{"compound": "Ti3O2F5", "space_group": "#71", "method": "r2SCAN", "site magnetic moment (max.) [μ_B]": 0.46, "saturation magnetization [T]": 0.00, "absolute spin polarisation at the Fermi level [%]": 0.0, "lowest energy among non-FM spin configurations, referenced to FM [meV per magnetic atom]": -5}
{"compound": "potassium dithioferrate (KFeS2)", "space_group": "#119", "method": "PBE", "cell volume per atom [Å3/atom]": 22.6, "measured": "KFeS2 (C2/c): volume 24.80 Å³/atom (diffraction)"}